MACE-MPA-0+D3(BJ) (machine-learned potential) run on CdZnSc4O8 [No. 216] finished: ΔHf = -3.07 eV atom⁻¹
DFT (PBEsol) run on FePtNi6 [No. 25] finished: cell parameter a = 4.078 angstrom, lattice constant b = 5.034 angstrom, length of lattice vector c = 4.347 angstrom, crystal density = 11.22 g/cm3, mean nearest-neighbour (NN) spacing = 2.471 angstrom, shortest Fe–X distance (X in the first shell) = 2.479 angstrom
DFT (PBEsol) run on HfTiO4 [No. 5], (001) in-plane biaxial strain of -1% finished: calculated direct gap Eg,dir = 2.718 eV
GFN1-xTB (tight binding) run on GeC [No. 194], at 1.5 gigapascals finished: calculated direct gap Eg,dir = 1.523 eV
DFT (PBEsol) run on FeF2 [No. 136] (remark: not the ground state) finished: D(E) averaged from about 0.2 eV below to about 0.2 eV above EF = 0.525 states/eV per atom, spin polarisation of the electronic states near the Fermi level = -100 %, maximum local spin moment = 3.413 μ_B; vs experimental value: ordered moment = 4.05 μB (rutile, powder, for Fe, neutron diffraction)
DFT (PBE) run on Mn3Ni9Ga4 [No. 123] finished: cell parameter a = 5.371 angstrom, length of lattice vector c = 6.685 angstrom, crystal density = 8.368 g/cm3, mean nearest-neighbour (NN) spacing = 2.518 angstrom, shortest Ga–X distance (X in the first shell) = 2.517 angstrom, maximum first-shell bond length around gallium = 2.686 angstrom
rev-vdW-DF2 run on SbB3N4 [Pmm2], on the lattice of AlB3N4 finished: mean nearest-neighbour (NN) spacing = 1.492 angstrom, Sb-site bond length averaged over the 3 nearest neighbours = 1.825 angstrom
DFT (PBE) run on CoBr2, two-dimensional crystal, biaxial strain ε∥ = +3% finished: magnetization M = 1.00 μB/atom
TPSS run on CdInAlSe4, sheet, on the lattice of CdInAlS4 (remark: doubtful) finished: EA = 3.91 eV
LAK run on La2FeCoSi2 [No. 115], (001) in-plane biaxial strain of -2.25% (remark: doubtful: the average over energy may be far from the value at the Fermi level itself, and can even change the other way) finished: D(E) averaged from about 0.2 eV below to about 0.2 eV above EF = 0.519 states/eV per atom
DFT (PBE) run on Ga3AlPSb3 [No. 8] finished: V/N = 27.5 Å^3/atom
HSE06@PBE run on NaTaO3 [No. 63] finished: calculated band gap = 5.68 eV; vs experimental value: NaTaO3 (orthorhombic perovskite, Pnma): band gap = 4.0 eV
DFT (PBEsol) run on Ge6O [No. 163] finished: cell parameter a = 5.336 angstrom, length of lattice vector c = 9.403 angstrom, crystal density = 6.471 g/cm3, mean nearest-neighbour (NN) spacing = 2.331 angstrom
HSE06@PBE run on Y2GeSiO7 [No. 8], (010) in-plane biaxial strain of +1% finished: calculated band gap = 6.08 eV
HSE06@PBE run on reidite (ZrSiO4) [I41/a], +1% biaxial strain in the (001) plane, other dimensions held finished: calculated direct gap Eg,dir = 6.316 eV
DFT (PBEsol) run on RuMn3S8 [R-3] finished: crystal density = 5.284 g/cm3, mean nearest-neighbour (NN) spacing = 2.256 angstrom, cell parameter a = 7.734 angstrom, length of lattice vector c = 9.508 angstrom, S-site bond length averaged over the 4 nearest neighbours = 2.273 angstrom